First-principles data

DFT (PBE) gives CdHfO₇Si₂ (C2, No. 5) a volume per atom of 12.6 Å3/atom.

DFT (PBE) gives LiPt₂Sn (P6₃/mmc, No. 194) (biaxially strained by +1.5% in the (0001) plane) a volume per atom of 18.3 Å3/atom.

DFT (PBE) gives Pb2SnTiO6 (P4/mmm) a volume per atom of 13.2 Å3/atom.

PET-OMat-S (machine-learned potential) gives GaTaO4 (Cmc21) (-1% biaxial strain in the (010) plane) a volume per atom of 12.8 Å3/atom.

PET-OMat-S (machine-learned potential) predicts that BiFeO₆Sc₂ (R3, No. 146) (biaxially strained by +1.5% in the (112̄0) plane) has a volume per atom of 12.7 Å3/atom.

r2SCAN meta-GGA gives O₅SnW (Pmm2, No. 25) (external pressure of 8 GPa) a volume per atom of 13.5 Å3/atom.

PBE+U predicts that Fe₆O₁₃Pb₄ (Fmm2, No. 42) has a volume per atom of 18.7 Å3/atom.

PBE+D4 gives CuAu-ordered InGaP2 (P-4m2) a volume per atom of 22.8 Å3/atom.

DFT-LDA predicts that Al₂SSe (P6̄m2, No. 187) has a volume per atom of 22.4 Å3/atom.

r2SCAN meta-GGA gives Pb₂SeTe (P4/mmm, No. 123) (external pressure of 1.5 GPa) a volume per atom of 31.4 Å3/atom.

DFT (PBE) predicts that MoRu (P4/mmm, No. 123) has a volume per atom of 14.8 Å3/atom.

MACE-MPA-0 (machine-learned potential) gives CoNi6Cu (P4/mmm) (+0.8% uniaxial strain along [001]) a volume per atom of 11.1 Å3/atom.

PET-OMat-S (machine-learned potential) gives AsNb (P6̄m2, No. 187) a volume per atom of 17.8 Å3/atom. Measurements on AsNb (I41md) find a volume of 17.39 Å³/atom (diffraction).

PET-OMAD-S+D3(BJ) (machine-learned potential) gives wurtzite SeZn (P6₃mc, No. 186) (biaxially strained by +2% in the (0001) plane) a volume per atom of 22.3 Å3/atom. Measurements on unstrained SeZn (P63mc) find a volume of 22.39 Å³/atom (diffraction).

DFT (PBEsol) predicts that Cd₂Te₃Zn (I4̄m2, No. 119) (external pressure of 1 GPa) has a volume per atom of 31.4 Å3/atom.

DFT (PBE) gives AuFeNiPt (Pmmm, No. 47) (external pressure of 4 GPa) a volume per atom of 13.9 Å3/atom.